Computed values

SnS2 in Fd-3m, -2.4% uniaxial strain along [001] | CHGNet 0.3.0 (machine-learned potential) (remark: without LO-TO splitting) | highest-frequency Γ mode without LO–TO splitting 295 cm^-1; vs observed: unstrained SnS2 (P-3m1): highest zone-centre phonon 339 cm⁻¹ (single crystal, room-temperature far-infrared reflectivity)
monoclinic MgBe₂Te₃ in Cc, monoclinic | PET-OMAD-S (machine-learned potential) (remark: without LO-TO splitting) | highest-frequency Γ mode without LO–TO splitting 468 cm^-1
orthorhombic Ag₂GeSSe₂ in Imm2, orthorhombic | PET-MAD-S 1.6 (machine-learned potential) (remark: without LO-TO splitting) | highest-frequency Γ mode without LO–TO splitting 305 cm^-1
orthorhombic Rh₄GaAlSn₂ in Pmmm, orthorhombic, lattice fixed to that of Co₄GaAlSn₂ | MACE-MPA-0 (machine-learned potential) (remark: without LO-TO splitting) | highest-frequency Γ mode without LO–TO splitting 363 cm^-1
cubic HfIrGa in F4̄3m, cubic | vdW-DF2 (remark: without LO-TO splitting) | highest-frequency Γ mode without LO–TO splitting 142 cm^-1
rhombohedral MgGeS₂ in R3̄m, rhombohedral | GGA-PBEsol (remark: without LO-TO splitting) | highest-frequency Γ mode without LO–TO splitting 271 cm^-1
MnIr2Ga in P4/mmm | SevenNet-0 (machine-learned potential) (remark: doubtful: it relaxed to a cell whose proportions differ from the given one's by over 8%; without LO-TO splitting) | highest-frequency Γ mode without LO–TO splitting 196 cm^-1
triclinic YO₂ in P1̄, triclinic | r²SCAN (remark: without LO-TO splitting) | highest-frequency Γ mode without LO–TO splitting 1024 cm^-1
trigonal SnGePb₆ in P3m1, trigonal | DFT-LDA (remark: without LO-TO splitting) | highest-frequency Γ mode without LO–TO splitting 179 cm^-1
purple plague (AuAl₂) in Fm3̄m, cubic, (111) biaxial strain, ε = -1% | GGA-PBEsol (remark: without LO-TO splitting) | highest-frequency Γ mode without LO–TO splitting 272 cm^-1
monoclinic Cs₂Cd₂SSe₂ in C2/m, monoclinic, +2% (100) biaxial strain, out-of-plane dimension fixed | r²SCAN (remark: without LO-TO splitting) | highest-frequency Γ mode without LO–TO splitting 325 cm^-1
orthorhombic Rb₂Cu₂HfS₄ in C222, orthorhombic, under uniaxial strain of +3% in the [001] direction, other dimensions fixed | r²SCAN (remark: without LO-TO splitting) | highest-frequency Γ mode without LO–TO splitting 384 cm^-1
V4GeTe8 in F-43m | GGA-PBEsol (remark: without LO-TO splitting) | highest-frequency Γ mode without LO–TO splitting 295 cm^-1
Mo4GeSn3 in P-6m2 | r²SCAN (remark: without LO-TO splitting) | highest-frequency Γ mode without LO–TO splitting 263 cm^-1
MgHgTe2 in P3m1, at 1 GPa | GGA-PBEsol (remark: without LO-TO splitting) | highest-frequency Γ mode without LO–TO splitting 253 cm^-1
CuAgIn4 in P4/mmm | SevenNet-l3i5 (machine-learned potential) (remark: without LO-TO splitting) | highest-frequency Γ mode without LO–TO splitting 137 cm^-1